Simulation summary

* Fe$_5$IrB$_2$ (#38): DFT (r2SCAN) max. atomic moment 3.15 μ_B, saturation magnetic polarisation J$_s$ 1.97 T, Fermi-level spin polarization magnitude 30 %, magnetic energy difference ΔE = E$_{other}$ − E$_{FM}$ (lowest-energy other order) 18 meV per magnetic atom
* TcCo$_3$Si$_4$ (#146): DFT (r2SCAN) max. atomic moment 0.75 μ_B, saturation magnetic polarisation J$_s$ 0.25 T, Fermi-level spin polarization magnitude 55 %, magnetic energy difference ΔE = E$_{other}$ − E$_{FM}$ (lowest-energy other order) 13.8 meV per magnetic atom
* Sr2Eu(PO4)2 (R-3m): r²SCAN+rVV10 (remark: the magnetic order is undecided) max. atomic moment 6.80 μ_B, saturation magnetic polarisation J$_s$ 0.50 T, magnetic energy difference ΔE = E$_{other}$ − E$_{FM}$ (lowest-energy other order) 0.0 meV per magnetic atom
* Rb$_3$NiO$_2$(O$_2$) (#12): r²SCAN+U (remark: the magnetic order is undecided) max. atomic moment 0.83 μ_B, saturation magnetic polarisation J$_s$ 0.07 T, magnetic energy difference ΔE = E$_{other}$ − E$_{FM}$ (lowest-energy other order) 0.0 meV per magnetic atom
* WMn$_3$B$_4$ (#36): DFT (r2SCAN) max. atomic moment 2.53 μ_B, saturation magnetic polarisation J$_s$ 1.16 T, Fermi-level spin polarization magnitude 33 %, magnetic energy difference ΔE = E$_{other}$ − E$_{FM}$ (lowest-energy other order) 37 meV per magnetic atom
* TiTaPt4Zn2 (P4/mmm): DFT (r2SCAN) (remark: the magnetic order is undecided) max. atomic moment 0.24 μ_B, saturation magnetic polarisation J$_s$ 0.07 T, Fermi-level spin polarization magnitude 40 %, magnetic energy difference ΔE = E$_{other}$ − E$_{FM}$ (lowest-energy other order) 2 meV per magnetic atom
* iron(II) oxide (#12): DFT (r2SCAN) max. atomic moment 3.30 μ_B, saturation magnetic polarisation J$_s$ 0.00 T; vs lab value: FeO (Fm-3m): ordered moment 4.03 μB (for Fe, for the composition Fe₀.₉₉O, at 8 K, by neutron diffraction, on a powder)
* NaSrGe$_2$O$_6$ (#225): r²SCAN+rVV10 (remark: the magnetic order is undecided) max. atomic moment 0.16 μ_B, saturation magnetic polarisation J$_s$ 0.11 T, Fermi-level spin polarization magnitude 92 %, magnetic energy difference ΔE = E$_{other}$ − E$_{FM}$ (lowest-energy other order) 3 meV per magnetic atom